Calculated properties

Task: estimate the PBE result for TbMnGe₂ (Immm).
Answer: volume 19.0 Å³/atom

Task: estimate the r2SCAN+D3(BJ) result for LiCH₃Se₃ (Pna2₁).
Answer: volume 20.7 Å³/atom

Task: estimate the SevenNet-0 (machine-learned potential) result for Y₆ScAlN₈ (C2/m) (ε_[001] = -3%, uniaxial).
Answer: volume 13.5 Å³/atom

Q: What does PBE give for Sc2CoSiN4 (P-6m2)?
A: The volume is 11.6 Å³/atom.

Task: estimate the PBEsol result for SnGe₂C (R3m).
Answer: volume 19.3 Å³/atom

Task: estimate the PBEsol result for ordered Si₀.₈₇₅Ge₀.₁₂₅ (P-43m).
Answer: volume 20.4 Å³/atom

Task: estimate the GFN1-xTB (tight binding) result for PtS2 (P-3m1) (+2% biaxial strain in the (0001) plane).
Answer: volume 16.4 Å³/atom
Measurements on unstrained PtS2 (P-3m1) find a volume of 18.26 Å³/atom (diffraction).

Task: estimate the r2SCAN result for Ba3Sn2 (P43212).
Answer: volume 40.1 Å³/atom

Task: estimate the PET-OMat-S (machine-learned potential) result for rhombohedral antimony (R-3m).
Answer: volume 32.0 Å³/atom
In the lab, Sb (R-3m) shows a volume of 30.21 Å³/atom (299 K, diffraction).

Task: estimate the MACE-MPA-0 (machine-learned potential) result for ordered Hf₀.₅Ti₀.₅O₂ (P-4m2).
Answer: volume 10.7 Å³/atom

Task: estimate the PBE+D3(BJ) result for CdTe (cadmium telluride).
Answer: volume 35.1 Å³/atom
Experiment gives it a volume of 34.01 Å³/atom (diffraction).

Task: estimate the PET-MAD-S 1.6+D3(BJ) (machine-learned potential) result for TiO₂ (titanium dioxide) (P3₁21) (ε_[0001] = +0.5%, uniaxial).
Answer: volume 19.6 Å³/atom
When unstrained TiO2 (P42/mnm) is measured, the volume is 10.41 Å³/atom (diffraction).

Q: What does MACE-MPA-0 (machine-learned potential) give for ZnSnPAs (I212121)?
A: The volume is 24.7 Å³/atom.

Q: What does EAM (force field) give for Fe₃CoPt₃Ni₅ (Pmm2) ((001) biaxial strain, ε = -0.75%)?
A: The volume is 11.7 Å³/atom.

Q: What does PBE give for delta-WN (P-6m2)?
A: The volume is 10.4 Å³/atom.
In experiments on it, the volume is 10.23 Å³/atom (diffraction).

Task: estimate the PBE+U result for Li₄NiSi₂O₇ (Cc).
Answer: volume 10.3 Å³/atom

Q: What does PBE give for Heusler MnFe₂Ge (remark: not the ground state)?
A: The volume is 11.5 Å³/atom.

Task: estimate the PW91 result for TaSi (Cmmm).
Answer: volume 16.0 Å³/atom

Task: estimate the GFN1-xTB (tight binding) result for B₂NAs (P-4m2) (ε_[001] = -1.5%, uniaxial).
Answer: volume 9.5 Å³/atom

Q: What does PBE give for Cu₂ZnSiO₄ (P-3m1)?
A: The volume is 11.2 Å³/atom.

Q: What does PBEsol give for CdHgZn2S4 (P1) (P1 order with 54% unlike pairs)?
A: The volume is 22.0 Å³/atom.

Q: What does PET-OMat-S (machine-learned potential) give for CsCl-type CoSi (Pm-3m)?
A: The volume is 10.8 Å³/atom.

Task: estimate the MACE-MPA-0 (machine-learned potential) result for MgB2Ge2 (Pnnm).
Answer: volume 14.8 Å³/atom

Q: What does PBEsol give for TaNbCN (P3m1) (-3.6% biaxial strain in the (10-10) plane)?
A: The volume is 13.1 Å³/atom.

Q: What does PET-OMat-S (machine-learned potential) give for La2NiIn5Ga5 (I-4m2)?
A: The volume is 23.9 Å³/atom.

Q: What does PBE give for NaLiCu₂Te₂ (P-3m1)?
A: The volume is 21.5 Å³/atom.

Task: estimate the PET-OMat-S (machine-learned potential) result for Ga₂NP (P3m1).
Answer: volume 16.1 Å³/atom

Q: What does PET-MAD-S 1.6 (machine-learned potential) give for Cu2ZnSnS3Se (P1)?
A: The volume is 20.6 Å³/atom.

Task: estimate the r2SCAN result for antifluorite magnesium stannide (external pressure of 6 GPa).
Answer: volume 23.1 Å³/atom
When Mg2Sn (Fm-3m) at ambient pressure is measured, the volume is 25.80 Å³/atom (diffraction).

Q: What does MACE-MPA-0 (machine-learned potential) give for B3P2Sb (Imm2)?
A: The volume is 13.8 Å³/atom.

Q: What does PBEsol give for Ba₂NbSnO₆ (P4/mmm)?
A: The volume is 14.6 Å³/atom.

Q: What does PBEsol give for Y₂Pt₂BiSb (R3m)?
A: The volume is 23.8 Å³/atom.